Crystal; Symmetry; System; Method; Remark; ω_max(Γ) [1/cm]; experiment
Bi2Sc3; R-3m; -; DFT-r2SCAN; without LO-TO splitting; 258; -
Sc4PSe3; Pm-3m; -1% biaxial strain in the (111) plane; DFT-PBEsol; without LO-TO splitting; 300; -
Ga2InN2As; Imm2; +0.75% biaxial strain in the (001) plane; DFT-r2SCAN; without LO-TO splitting; 535; -
Si2SnGe; Cc; +1% uniaxial strain along [001]; HSEsol; without LO-TO splitting; 493; -
YbPt2Si2; I4/mmm; -; N12; without LO-TO splitting; 449; -
Al2Li; Fm-3m; -; vdW-DF; without LO-TO splitting; 420; -
Te; P3_121; +1% uniaxial strain along [0001]; DFT-r2SCAN; without LO-TO splitting; 142; unstrained Te (P3221): highest zone-centre phonon = 142 cm⁻¹ (Raman)
Ba3MoO6; C2/m; -0.75% biaxial strain in the (001) plane; DFT-PBEsol; without LO-TO splitting; 749; -
Ga2AuLa; R-3m; -; DFT-PBEsol; without LO-TO splitting; 182; -
Al4Pt2RhRu; P4mm; -; PET-OMat-S (machine-learned potential); without LO-TO splitting; 401; -
Ti4Ag; I4/mmm; +4.5% shear strain between [100] and [001]; DFT-r2SCAN; without LO-TO splitting; 254; -
Mo2HfO8; P-3m1; -2.4% biaxial strain in the (0001) plane; r2SCAN+D3(BJ); without LO-TO splitting; 1052; -
NbNi3; Pmmn; -; PET-OMAD-S (machine-learned potential); without LO-TO splitting; 266; -
AlRhRuHf; F-43m; -; DFT-PBEsol; without LO-TO splitting; 285; -
CdLiKS2; I-4m2; -; DFT-PBEsol; without LO-TO splitting; 348; -
Sn2NiAuPd; P3m1; -0.5% biaxial strain in the (10-10) plane; DFT-r2SCAN; without LO-TO splitting; 206; -